{"formula": "alpha-Ge", "xc": "MACE-MPA-0 (machine-learned potential)", "Vickers hardness predicted by an empirical model [GPa]": 6.477, "longitudinal sound speed in the polycrystalline material [km s⁻¹]": 5.042, "aggregate shear-wave velocity V_S [km s⁻¹]": 2.884, "elastic Debye temperature θ_D [K]": 333.6, "measured": "Knoop hardness 7.65 GPa, longitudinal speed of sound 5400 m/s (low frequency), transverse speed of sound 3.207 km/s (cubic, 0 K), Debye temperature 366 K"}
{"formula": "cubic GaSb", "xc": "SevenNet-0 (machine-learned potential)", "Vickers hardness predicted by an empirical model [GPa]": 2.439, "longitudinal sound speed in the polycrystalline material [km s⁻¹]": 3.444, "aggregate shear-wave velocity V_S [km s⁻¹]": 1.747, "elastic Debye temperature θ_D [K]": 187.5, "measured": "Knoop hardness 450 kgf/mm², or 4.41 GPa (300 K), longitudinal speed of sound 4.26 km/s (298 K), transverse speed of sound 2.52 km/s, Debye temperature 265 K (bulk value)"}
{"formula": "spinel Sn2SiN4", "xc": "MACE-MPA-0 (machine-learned potential)", "Vickers hardness predicted by an empirical model [GPa]": 18.51, "longitudinal sound speed in the polycrystalline material [km s⁻¹]": 7.389, "aggregate shear-wave velocity V_S [km s⁻¹]": 4.314, "elastic Debye temperature θ_D [K]": 629.6}
{"formula": "α-Sn", "sg": "Fd-3m", "xc": "DFT-LDA", "Vickers hardness predicted by an empirical model [GPa]": 3.471, "longitudinal sound speed in the polycrystalline material [km s⁻¹]": 3.622, "aggregate shear-wave velocity V_S [km s⁻¹]": 1.998, "elastic Debye temperature θ_D [K]": 204.2, "measured": "Debye temperature 210 K (gray, calorimetric, low-temperature limit); Sn (I41/amd): Knoop hardness 0.0696 GPa (100 g load, mechanically polished), longitudinal speed of sound 3320 m/s (298 K, rolled), transverse speed of sound 1594 m/s (293 K)"}
{"formula": "zinc-blende InP", "sg": "F-43m", "xc": "GFN1-xTB (tight binding)", "Vickers hardness predicted by an empirical model [GPa]": 3.902, "longitudinal sound speed in the polycrystalline material [km s⁻¹]": 4.748, "aggregate shear-wave velocity V_S [km s⁻¹]": 2.386, "elastic Debye temperature θ_D [K]": 266.6, "measured": "Vickers hardness 435 kgf/mm², or 4.27 GPa (sphalerite, square pyramid, H50 load), longitudinal speed of sound 5.13 km/s, transverse speed of sound 3.08 km/s, Debye temperature 425 K"}
{"formula": "zinc-blende GaAs", "sg": "F-43m", "xc": "PET-MAD-S 1.6 (machine-learned potential)", "Vickers hardness predicted by an empirical model [GPa]": 6.109, "longitudinal sound speed in the polycrystalline material [km s⁻¹]": 4.706, "aggregate shear-wave velocity V_S [km s⁻¹]": 2.773, "elastic Debye temperature θ_D [K]": 322.5, "measured": "Vickers hardness 6.8 GPa (load 0.5 N, 295 K), longitudinal speed of sound 5150 m/s, transverse speed of sound 3.35 km/s (single crystal, 300 K, piezoelectrically active shear mode), Debye temperature 344 K (cubic)"}
{"formula": "zinc-blende InSb", "sg": "F-43m", "xc": "PET-OMat-S (machine-learned potential)", "Vickers hardness predicted by an empirical model [GPa]": 2.429, "longitudinal sound speed in the polycrystalline material [km s⁻¹]": 3.317, "aggregate shear-wave velocity V_S [km s⁻¹]": 1.728, "elastic Debye temperature θ_D [K]": 173.6, "measured": "Knoop hardness 223 kgf/mm² (zincblende, 300 K), longitudinal speed of sound 3.59 km/s (293 K), transverse speed of sound 1.91 km/s (293 K), Debye temperature 208 K (from elastic constants)"}
{"formula": "zinc-blende Si0.5Ge0.5", "xc": "MACE-MPA-0 (machine-learned potential)", "Vickers hardness predicted by an empirical model [GPa]": 6.478, "longitudinal sound speed in the polycrystalline material [km s⁻¹]": 5.862, "aggregate shear-wave velocity V_S [km s⁻¹]": 3.337, "elastic Debye temperature θ_D [K]": 395.9}